Relaxed structures from a DFT study of Ta on Mg's site in MgAl2O4 (Fd-3m)

They can include metastable forms and reference structures, such as a clean host or a free molecule. Learned potentials proposed many of the starting structures, and made any amorphous part.

A periodic cell (Al24Mg11O48Ta, charge -3), relaxed in DD-RSH-CAM with forces of up to 0.35 eV/Å left:
84
Lattice="-8.0847 -4.0424 4.0424 -4.0424 4.0424 8.0847 -4.0424 8.0847 -4.0424" pbc="T T T"
Al -4.033 6.086 -2.013
O -5.979 6.127 -1.862
O -9.939 3.865 -0.181
O -4.164 6.168 -0.087
O -5.978 7.95 -0.077
Al -8.106 4.06 -0.017
Al -6.072 6.061 0.009
O -3.983 1.887 0.139
Al -1.946 1.973 0.129
O -6.188 4.158 0.12
O -7.953 5.959 0.132
Ta -11.288 5.629 0.829
Mg -7.067 1.008 1.012
Mg -7.106 9.152 0.96
O -10.198 1.911 1.919
O -7.979 4.188 1.913
O -6.171 5.971 1.919
O -4.14 0.057 1.98
O -2.343 1.797 2.009
Al -4.142 1.959 2.032
Al -6.076 4.061 2.019
Al -8.053 6.107 2.023
O -8.187 -0.097 2.108
Al -2.128 -0.056 2.069
Al -10.055 -0.008 2.062
O -6.008 2.181 2.136
O -4.194 3.943 2.077
O -12.298 3.865 2.178
O -9.931 6.276 2.186
O -8.137 8.029 2.187
Mg -9.085 3.042 3.032
Mg -5.026 7.09 3.04
Mg -5.334 -1.116 3.14
O -8.506 -3.037 3.613
O -10.007 -0.096 3.931
O -4.177 2.183 3.881
O -5.951 3.993 3.901
Al -3.958 4.034 3.943
O -8.174 6.205 3.943
Al -12.134 4.06 4.011
O -9.93 8.029 3.979
Al -7.977 -0.042 4.142
Al -6.036 2.131 4.093
O -10.204 4.188 4.137
Al -10.094 6.107 4.064
Al -8.041 8.119 4.076
O -7.934 1.959 4.182
O -11.985 5.959 4.164
O -6.151 8.215 4.166
O -7.945 10.008 4.171
O -5.991 0.349 4.305
Mg -11.104 1.008 5.049
Mg -11.157 9.152 5.01
Mg -7.037 5.093 5.08
O -3.78 3.999 5.725
O -11.996 4.158 5.929
O -10.198 5.971 5.946
O -6.098 2.134 6.019
Al -10.098 4.061 6.041
Al -12.108 6.061 6.044
O -7.951 8.215 5.966
Al -5.978 0.228 6.139
O -7.813 0.35 6.125
Al -8.023 2.132 6.081
O -9.981 2.181 6.109
O -13.978 6.127 6.137
O -12.193 7.95 6.139
O -8.216 3.993 6.165
O -5.935 6.218 6.184
Mg -8.976 -1.117 6.781
Mg -9.077 7.089 7.091
Mg -4.955 3.245 7.162
O -8.237 2.183 7.939
O -10.04 3.943 7.922
O -10.136 0.056 7.978
Al -10.085 1.958 7.975
O -12.203 6.168 7.953
O -11.978 1.887 8.133
Al -14.129 6.086 8.084
Al -8.175 4.033 8.159
O -6.393 3.998 8.336
O -10.106 1.798 9.773
Al -10.047 -0.055 9.988
Al -11.984 1.975 10.175

A periodic cell (Al24Mg11O48Ta, charge -3, net moment 2 μB), relaxed in DD-RSH-CAM with forces of up to 0.15 eV/Å left:
84
Lattice="-8.0847 -4.0424 4.0424 -4.0424 4.0424 8.0847 -4.0424 8.0847 -4.0424" pbc="T T T"
Al -2.031 4.011 -1.973
Al -4.05 6.109 -2.037
O -5.986 6.162 -1.856
O -0.673 1.238 -0.538
O -9.896 3.87 -0.169
Al -2.203 1.989 -0.054
O -4.152 6.197 -0.102
O -5.959 7.983 -0.095
Al -8.058 4.043 0
Al -6.051 6.073 0.011
O -6.153 4.154 0.125
O -7.919 5.954 0.145
O -4.079 1.859 0.183
Ta -11.293 5.507 0.79
Mg -7.076 9.156 0.985
Mg -7.082 0.964 1.062
O -2.274 1.831 1.896
O -10.19 1.903 1.924
O -7.952 4.18 1.924
O -6.151 5.975 1.926
Al -2.134 -0.036 2.041
O -4.111 0.076 2.021
Al -6.053 4.059 2.028
Al -8.053 6.113 2.029
O -8.223 -0.231 2.124
Al -4.119 1.973 2.052
O -12.294 3.901 2.135
O -4.178 3.932 2.096
O -6.001 2.167 2.17
O -9.91 6.279 2.181
O -8.129 8.046 2.18
Mg -9.077 3.031 3.03
Mg -5.008 7.077 3.08
Mg -5.264 -1.129 3.183
O -4.139 2.19 3.902
O -5.926 3.995 3.923
O -8.191 6.219 3.917
O -10.015 -0.149 3.97
Al -3.941 4.048 3.99
Al -12.128 4.068 4.005
Al -10.09 6.106 4.03
O -9.937 8.045 3.967
Al -6.022 2.129 4.102
O -10.21 4.178 4.12
Al -8.054 8.146 4.068
O -7.933 10.067 4.143
Al -7.92 -0.067 4.199
O -7.928 1.944 4.172
O -11.979 5.958 4.15
O -6.165 8.225 4.167
O -5.995 0.338 4.298
Mg -11.114 1.005 5.041
Mg -7.121 5.061 5.028
Mg -11.144 9.173 5.012
O -3.694 4.035 5.798
O -11.994 4.153 5.931
O -10.188 5.953 5.926
Al -14.009 8.011 5.941
O -8.029 8.317 5.945
O -6.09 2.132 6.004
Al -10.105 4.043 6.036
Al -5.976 0.19 6.138
O -7.824 0.359 6.125
Al -8.016 2.135 6.071
O -9.991 2.162 6.099
Al -12.074 6.044 6.056
O -13.939 6.128 6.147
O -8.249 3.967 6.152
O -6.455 6.313 6.218
O -12.137 7.927 6.151
Mg -8.956 -1.095 6.798
Mg -9.052 7.08 7.042
Mg -4.985 3.322 7.143
O -8.238 2.164 7.916
O -10.056 3.918 7.937
O -10.115 0.026 7.992
Al -10.074 1.936 7.954
O -12.182 6.151 7.98
O -11.936 1.865 8.145
Al -14.115 6.081 8.087
Al -8.214 3.997 8.184
O -6.444 3.939 8.328
O -9.954 1.789 9.747
Al -11.703 1.963 10.339

A periodic cell (Al24Mg11O48Ta, charge -2, net moment 1 μB), relaxed in DD-RSH-CAM with forces of up to 0.19 eV/Å left:
84
Lattice="-8.0847 -4.0424 4.0424 -4.0424 4.0424 8.0847 -4.0424 8.0847 -4.0424" pbc="T T T"
Al -4.025 6.077 -2.008
O -5.969 6.141 -1.871
O -9.97 3.883 -0.169
O -4.147 6.169 -0.092
O -5.959 7.969 -0.096
Al -2.091 1.913 -0.009
Al -8.105 4.07 -0.011
Al -6.059 6.066 0.004
O -3.992 1.878 0.112
O -6.185 4.161 0.114
O -7.931 5.97 0.131
Ta -11.208 5.582 0.891
Mg -7.088 0.992 1.037
Mg -7.092 9.143 0.972
O -2.243 1.832 1.903
O -10.176 1.886 1.942
O -7.976 4.191 1.91
O -6.161 5.967 1.914
Al -2.104 -0.049 2.048
O -4.084 0.077 1.982
Al -4.101 1.975 2.019
Al -6.066 4.052 2
Al -8.038 6.115 2.03
O -8.162 -0.196 2.148
Al -10.054 -0.025 2.057
O -5.986 2.169 2.127
O -4.169 3.93 2.065
O -12.283 3.865 2.15
O -9.905 6.294 2.224
O -8.127 8.036 2.192
Mg -9.081 3.05 3.036
Mg -5.038 7.094 3.026
Mg -5.286 -1.109 3.16
O -8.541 -2.838 3.618
O -4.134 2.181 3.866
O -5.939 3.977 3.885
Al -3.963 4.025 3.934
O -8.171 6.211 3.948
O -9.951 -0.216 3.958
Al -12.126 4.063 4.008
O -9.928 8.039 3.992
Al -6.022 2.132 4.085
O -10.207 4.19 4.142
Al -10.086 6.115 4.079
Al -8.036 8.121 4.081
Al -7.915 -0.027 4.165
O -7.935 1.949 4.176
O -11.988 5.971 4.17
O -6.139 8.223 4.171
O -7.938 10.02 4.181
O -5.983 0.356 4.286
Mg -11.072 0.982 5.023
Mg -7.082 5.048 5.033
Mg -11.148 9.15 5.026
O -3.828 4.028 5.74
O -12.006 4.164 5.927
O -6.1 2.124 6.023
Al -10.117 4.051 6.046
O -10.209 5.968 5.951
O -7.942 8.219 5.98
Al -5.971 0.223 6.146
O -7.838 0.337 6.117
Al -8.034 2.125 6.087
O -9.992 2.166 6.123
O -13.991 6.148 6.147
Al -12.118 6.068 6.054
O -6.01 6.199 6.108
O -8.234 3.975 6.174
O -12.211 7.969 6.154
Mg -8.979 -1.08 6.867
Mg -9.097 7.093 7.077
Mg -4.95 3.276 7.175
O -10.055 3.931 7.94
O -10.144 0.073 8.03
Al -10.104 1.974 8.004
O -8.255 2.171 7.969
O -12.216 6.177 7.968
O -12.008 1.881 8.133
Al -14.129 6.083 8.092
Al -8.195 4.013 8.159
O -6.397 4.013 8.289
O -10.191 1.829 9.836
Al -10.067 -0.038 10.011
Al -12.097 1.926 10.064

A periodic cell (Al24Mg11O48Ta, charge -2, net moment 3 μB), relaxed in DD-RSH-CAM with forces of up to 0.12 eV/Å left:
84
Lattice="-8.0847 -4.0424 4.0424 -4.0424 4.0424 8.0847 -4.0424 8.0847 -4.0424" pbc="T T T"
Al -4.027 6.082 -2.007
O -5.967 6.152 -1.866
O -9.963 3.887 -0.171
O -4.143 6.18 -0.094
O -5.961 7.974 -0.095
Al -2.083 1.916 -0.012
Al -8.097 4.07 -0.008
Al -6.059 6.073 0.006
O -3.99 1.878 0.109
O -6.184 4.167 0.114
O -7.941 5.972 0.13
Ta -11.217 5.478 0.896
Mg -7.095 0.986 1.044
Mg -7.087 9.153 0.976
O -2.239 1.835 1.904
O -10.173 1.897 1.945
O -7.974 4.19 1.912
O -6.163 5.968 1.911
Al -2.109 -0.041 2.046
O -4.083 0.082 1.976
Al -4.098 1.978 2.013
Al -6.068 4.052 2.002
Al -8.044 6.121 2.034
Al -10.059 -0.023 2.058
O -5.986 2.166 2.122
O -4.169 3.93 2.063
O -8.162 -0.208 2.166
O -12.288 3.885 2.155
O -9.881 6.302 2.237
O -8.121 8.049 2.194
Mg -9.072 3.047 3.045
Mg -5.044 7.098 3.025
Mg -5.253 -1.081 3.148
O -8.574 -2.841 3.549
O -4.135 2.172 3.858
O -5.942 3.973 3.884
Al -3.965 4.017 3.93
O -9.951 -0.208 3.955
Al -12.125 4.07 4.017
O -8.165 6.221 3.952
O -9.923 8.05 3.996
Al -6.024 2.124 4.082
O -10.205 4.19 4.143
Al -10.083 6.12 4.072
Al -8.035 8.129 4.082
Al -7.919 -0.055 4.195
O -7.935 1.934 4.181
O -11.987 5.972 4.173
O -6.136 8.233 4.172
O -7.933 10.034 4.184
O -5.989 0.341 4.278
Mg -11.072 0.986 5.021
Mg -7.089 5.045 5.028
Mg -11.142 9.154 5.029
O -3.823 4.004 5.726
O -12.003 4.168 5.933
O -6.104 2.108 6.013
Al -10.115 4.052 6.047
O -10.207 5.969 5.952
O -7.945 8.233 5.98
Al -5.971 0.193 6.145
O -7.839 0.34 6.125
Al -8.035 2.124 6.092
O -9.995 2.166 6.13
Al -12.111 6.073 6.057
O -6.034 6.214 6.087
O -8.234 3.972 6.173
O -13.983 6.153 6.15
O -12.212 7.974 6.156
Mg -8.969 -1.081 6.863
Mg -9.092 7.097 7.072
Mg -4.959 3.27 7.16
O -10.054 3.931 7.947
O -10.141 0.08 8.033
Al -10.105 1.978 8.018
O -8.261 2.17 7.98
O -12.212 6.181 7.975
O -12.007 1.878 8.127
Al -14.125 6.082 8.091
Al -8.189 4.015 8.153
O -6.395 3.999 8.294
O -10.209 1.835 9.875
Al -10.069 -0.041 10.005
Al -12.124 1.915 10.04

A periodic cell (Al24Mg11O48Ta, charge -3, net moment 2 μB), relaxed in HSE06:
84
Lattice="-8.0847 -4.0424 4.0424 -4.0424 4.0424 8.0847 -4.0424 8.0847 -4.0424" pbc="T T T"
Al -2.026 4.013 -1.975
Al -4.046 6.114 -2.038
O -5.983 6.159 -1.863
O -0.67 1.22 -0.539
O -9.907 3.881 -0.161
O -4.142 6.198 -0.1
O -5.96 7.989 -0.094
Al -2.198 1.977 -0.042
Al -8.058 4.049 0
Al -6.045 6.074 0.011
O -6.146 4.153 0.12
O -7.917 5.962 0.136
O -4.086 1.864 0.18
Ta -11.292 5.515 0.784
Mg -7.077 9.159 0.985
Mg -7.082 0.965 1.067
O -2.272 1.836 1.901
O -10.184 1.906 1.928
O -7.954 4.182 1.927
O -6.141 5.982 1.93
Al -2.138 -0.037 2.043
O -4.115 0.069 2.025
Al -6.052 4.063 2.026
Al -8.051 6.116 2.024
O -8.222 -0.219 2.121
Al -4.124 1.973 2.054
O -12.283 3.912 2.123
O -4.174 3.936 2.091
O -6.011 2.168 2.165
O -9.915 6.276 2.178
O -8.124 8.047 2.177
Mg -9.077 3.038 3.029
Mg -5.004 7.079 3.084
Mg -5.275 -1.134 3.186
O -4.14 2.183 3.902
O -5.926 4 3.927
O -8.185 6.216 3.921
O -9.991 -0.146 3.98
Al -3.945 4.044 3.991
Al -12.126 4.074 4.001
Al -10.092 6.11 4.033
O -9.941 8.047 3.974
Al -6.029 2.126 4.099
O -10.206 4.181 4.117
Al -8.051 8.143 4.069
O -7.938 10.065 4.139
Al -7.94 -0.087 4.196
O -7.936 1.947 4.167
O -11.988 5.968 4.15
O -6.157 8.219 4.165
O -5.992 0.331 4.289
Mg -11.11 1.001 5.037
Mg -7.114 5.058 5.028
Mg -11.148 9.175 5.012
O -3.701 4.012 5.799
O -11.998 4.148 5.933
O -10.184 5.957 5.933
Al -14.012 8.011 5.942
O -6.091 2.132 6.006
Al -10.107 4.046 6.034
O -8.026 8.314 5.953
Al -5.982 0.186 6.133
O -7.835 0.352 6.13
Al -8.021 2.135 6.067
O -9.997 2.161 6.092
Al -12.074 6.045 6.061
O -8.245 3.976 6.155
O -13.941 6.121 6.15
O -6.442 6.306 6.217
O -12.133 7.932 6.153
Mg -8.956 -1.102 6.793
Mg -9.049 7.082 7.039
Mg -4.982 3.309 7.144
O -8.234 2.162 7.917
O -10.068 3.918 7.939
O -10.112 0.021 7.988
Al -10.076 1.934 7.952
O -12.178 6.151 7.987
Al -14.115 6.082 8.088
O -11.947 1.869 8.165
Al -8.22 3.998 8.18
O -6.442 3.94 8.321
O -9.941 1.791 9.748
Al -11.711 1.97 10.333
